Simulation summary

SnGeP4O14 in P1; hybrid DFT (HSE06); calculated widest gap near the Fermi level 5.839 eV; calculated gap between filled and empty levels 5.839 eV
SrSi2 in Pnma; hybrid DFT (HSE06); calculated widest gap near the Fermi level 0.980 eV; calculated gap between filled and empty levels 0.980 eV [experimental value: SrSi2 (P4332): band gap 0.04 eV (polycrystal, electrical transport)]
Al5P2As3 in I-4m2; SCAN; calculated widest gap near the Fermi level 1.741 eV; calculated gap between filled and empty levels 1.741 eV
Ge3SiO8 in Immm; PBE0@PBE; calculated widest gap near the Fermi level 4.506 eV; calculated gap between filled and empty levels 4.506 eV
ZrSSe in C2/m, N-on-S substitution, dopant: N, 12.5%; rev-vdW-DF2; calculated widest gap near the Fermi level 0.222 eV; calculated gap between filled and empty levels 0.000 eV [experimental value: undoped ZrSSe (alloy, P-3m1): band gap 1.32 eV (optical absorption)]
Ge3Si3N8 in C2; DFT (LDA); calculated widest gap near the Fermi level 2.706 eV; calculated gap between filled and empty levels 2.706 eV
cristobalite-type boron arsenate, neutral missing B atom, 30 atoms/cell; PBE0@PBE; calculated widest gap near the Fermi level 4.127 eV; calculated gap between filled and empty levels 4.127 eV; net spin moment of the cell 1 μB; largest spin moment on one atom 0.287 μB
CsBC7 in Amm2; HSE06@PBE; calculated widest gap near the Fermi level 0.649 eV; calculated gap between filled and empty levels 0.649 eV
chalcopyrite magnesium silicon nitride, neutral Si-on-N antisite, 32 atoms/cell; DFT (LDA) (remark: doubtful); calculated widest gap near the Fermi level 0.796 eV [experimental value: undoped MgSiN2 (Pna21): band gap 5.6 eV (X-ray emission and absorption)]
Ge3SSeTe in P3m1, Al-on-Ge substitution (next to 3 S and 3 Se), sublattice concentration 1/12; DFT (LDA); calculated widest gap near the Fermi level 0.246 eV; calculated gap between filled and empty levels 0.000 eV
K5Cl4Br in R-3m, Sr substituting for K (site 2 of 3), 6.67% Sr; PBE+D3(BJ) (remark: doubtful: the moment doesn't fit the electron count, so bands are partly filled on this k-mesh); calculated widest gap near the Fermi level 4.279 eV; calculated gap between filled and empty levels 0.000 eV
K3Na3B2S6 in P-1; HSE06@PBE; calculated widest gap near the Fermi level 3.764 eV; calculated gap between filled and empty levels 3.764 eV
MgZn3S2Se2 in P3m1, In-on-Zn substitution (next to 4 Se), sublattice concentration 1/12; HSE06+D3(BJ) (remark: doubtful: a missing or small moment may come from starting with too little spin, or none); calculated widest gap near the Fermi level 2.194 eV; calculated gap between filled and empty levels 0.000 eV; net spin moment of the cell 0.000 μB; largest spin moment on one atom 0.000 μB
AlIn3N4 in P-43m; HSEsol; calculated widest gap near the Fermi level 1.507 eV; calculated gap between filled and empty levels 1.507 eV
hafnium germanate in Cmmm, N-on-O substitution (next to 1 Ge and 2 Hf), dopant: N, 6.25%; HSE06@PBE; calculated widest gap near the Fermi level 2.207 eV; calculated gap between filled and empty levels 2.207 eV; net spin moment of the cell 1 μB; largest spin moment on one atom 0.256 μB
rubidium auride in Pm-3m, Ba-on-Rb substitution, dopant: Ba, 3.7%; DFT (r2SCAN); calculated widest gap near the Fermi level 0.493 eV; calculated gap between filled and empty levels 0.000 eV
WMo3S8 in Pmm2, neutral missing S atom (site 4 of 4), 24 atoms/cell; PBE0@PBE; calculated widest gap near the Fermi level 1.480 eV; calculated gap between filled and empty levels 1.480 eV
calcium dichloride in Fm-3m, neutral O in an interstitial position, 24 atoms/cell; LAK; calculated widest gap near the Fermi level 4.946 eV; calculated gap between filled and empty levels 4.946 eV [experimental value: undoped CaCl2 (Pnnm): band gap 10.5 eV (single crystal, XPS and quantum yield)]
Ga5Al3N8 in P3m1; DFT (PBEsol); calculated widest gap near the Fermi level 2.429 eV; calculated gap between filled and empty levels 2.429 eV
Sc3In2N5 in C2/m; DFT (PBEsol); calculated widest gap near the Fermi level 1.348 eV; calculated gap between filled and empty levels 1.348 eV
Cd4Zn2S5Se in P1, neutral S vacancy (site 3 of 5), 24-atom cell; DFT (PBE); calculated widest gap near the Fermi level 1.441 eV; calculated gap between filled and empty levels 1.441 eV
ScAl3O6 in Cm, neutral missing O atom (next to 1 Al and 2 Sc), 30 atoms/cell; hybrid DFT (HSE06) (remark: doubtful); calculated widest gap near the Fermi level 2.445 eV
cubic barium zirconium oxide, In-on-Zr substitution, sublattice concentration 1/8; DFT (PBEsol) (remark: doubtful); calculated widest gap near the Fermi level 3.280 eV [experimental value: undoped BaZrO3 (Pm-3m): band gap 5.1 eV (powder, UV-vis diffuse reflectance)]
HfZrSSe3 in P3m1, neutral Zr-on-Se antisite (site 2 of 3), 24 atoms/cell; hybrid DFT (HSE06) (remark: doubtful: the moment doesn't fit the electron count, so bands are partly filled on this k-mesh); calculated widest gap near the Fermi level 0.406 eV; calculated gap between filled and empty levels 0.000 eV; net spin moment of the cell 1 μB; largest spin moment on one atom 0.134 μB
8H-zinc monosulfide; HSE06@PBE; calculated widest gap near the Fermi level 3.175 eV; calculated gap between filled and empty levels 3.175 eV [experimental value: band gap 3.83 eV (8H)]
YScInN3 in P3m1, Ca-on-Y substitution (site 1 of 2), sublattice concentration 1/6; DFT (PBEsol); calculated widest gap near the Fermi level 0.957 eV; calculated gap between filled and empty levels 0.000 eV
Al3As2Sb in P3m1, neutral As-on-Sb antisite (site 2 of 2), 36 atoms/cell; DFT (LDA); calculated widest gap near the Fermi level 0.365 eV; calculated gap between filled and empty levels 0.365 eV
Ga3AlO6 in R3, N-on-O substitution (site 1 of 2), dopant: N, 8.33%; HSE06@PBE (remark: doubtful); calculated widest gap near the Fermi level 2.198 eV [experimental value: Al0.5Ga1.5O3 (alloy, monoclinic beta, C2/m): band gap 5.15 eV (film, XPS energy loss onset)]
cubic SrTiO3 in Pm-3m, Ta substituting for Ti, 1 in 7; PBE+U; calculated widest gap near the Fermi level 2.320 eV; calculated gap between filled and empty levels 0.000 eV [experimental value: undoped SrTiO3 (Pm-3m): band gap 3.2 eV (powder, photoelectrochemical photocurrent spectrum)]
HfSn3O8 in Pmmm, neutral missing O atom (site 1 of 4), 24 atoms/cell; HSEsol; calculated widest gap near the Fermi level 1.644 eV; calculated gap between filled and empty levels 1.644 eV
MgZn3O4 in Amm2, neutral Mg vacancy, 32-atom cell; hybrid DFT (HSE06); calculated widest gap near the Fermi level 1.542 eV; calculated gap between filled and empty levels 0.366 eV; net spin moment of the cell 2 μB; largest spin moment on one atom 0.394 μB [experimental value: Mg0.25Zn0.75O (alloy, wurtzite, P63mc): band gap 3.8 eV (film, 300 K, optical absorption)]
Cs2PdCl4 in P4/mmm; PBE0@PBE (remark: doubtful); calculated widest gap near the Fermi level 4.072 eV